## TaNb [Pm-3m], on the lattice of TaMo
r2SCAN results
electron-phonon coupling constant λ: 1.098
electrons' mean free path at 300 K: 3.539 nm
experiment: unstrained TaNb (alloy, Im-3m): electron–phonon coupling constant = 0.78 (by McMillan's formula, from measured Tc and Debye temperature)

## Ni3InN (nickel indium nitride) [Pm-3m]
PBEsol results
electron-phonon coupling constant λ: 0.323
electrons' mean free path at 300 K: 8.658 nm

## rock-salt TiC, pressurized to 6 GPa
PBEsol results
electron-phonon coupling constant λ: 0.189
electrons' mean free path at 300 K: 24.43 nm

## fcc Ir [Fm-3m]
PBEsol results
electron-phonon coupling constant λ: 0.397
electrons' mean free path at 300 K: 9.121 nm
experiment: electron–phonon coupling constant = 0.33 (by McMillan's formula, from Tc and Debye temperature, assuming mu* = 0.13)

## AlB2-type ScB2, sheared by +2.25% between the [11-20] and [1-100] axes
r2SCAN results
electron-phonon coupling constant λ: 0.321
electrons' mean free path at 300 K: 13.39 nm

## NbRuSi (niobium ruthenium silicide) [F-43m], lattice fixed to that of VRuSi
PBEsol results
electron-phonon coupling constant λ: 1.170
electrons' mean free path at 300 K: 1.657 nm

## beta-PdCu
r2SCAN results
electron-phonon coupling constant λ: 0.096
electrons' mean free path at 300 K: 34.92 nm

## ZrN (zirconium nitride) [Fm-3m], lattice fixed to that of ZrC
r2SCAN results
electron-phonon coupling constant λ: 1.098
electrons' mean free path at 300 K: 3.211 nm
experiment: unstrained ZrN (Fm-3m): electron–phonon coupling constant = 0.67

## body-centered tetragonal In, (110) in-plane biaxial strain of +1.5%, no out-of-plane cell relaxation
r2SCAN results
electron-phonon coupling constant λ: 1.428
electrons' mean free path at 300 K: 6.209 nm
experiment: unstrained In (I4/mmm): electron–phonon coupling constant = 0.8 (recommended thermodynamic lambda)

## L12 ZnPt3 [Pm-3m]
r2SCAN results
electron-phonon coupling constant λ: 0.566
electrons' mean free path at 300 K: 5.442 nm

## cubic Laves phase Ir2Y
r2SCAN results
electron-phonon coupling constant λ: 0.341
electrons' mean free path at 300 K: 3.829 nm

## L12 Al3Sc [Pm-3m]
PBEsol results
electron-phonon coupling constant λ: 0.193
electrons' mean free path at 300 K: 22.16 nm

## B32 AlLi, -2% uniaxial strain parallel to [110]
PBEsol results
electron-phonon coupling constant λ: 0.273
electrons' mean free path at 300 K: 12.28 nm

## WP [P63/mmc]
r2SCAN results
remark: doubtful
electron-phonon coupling constant λ: 0.624
experiment: WP (Pnma): electron–phonon coupling constant = 0.453 (single crystal, by McMillan's formula, McMillan formula)

## A15 Mo3Os [Pm-3n]
PBEsol results
remark: doubtful
electron-phonon coupling constant λ: 1.379
electrons' mean free path at 300 K: 1.405 nm

## Pt [Fm-3m], +4.5% uniaxial strain along [110]
PBEsol results
remark: doubtful
electron-phonon coupling constant λ: 0.578
electrons' mean free path at 300 K: 6.136 nm
experiment: unstrained Pt (Fm-3m): electron–phonon coupling constant = 0.6 (empirical, from tunnelling, Tc and specific heat)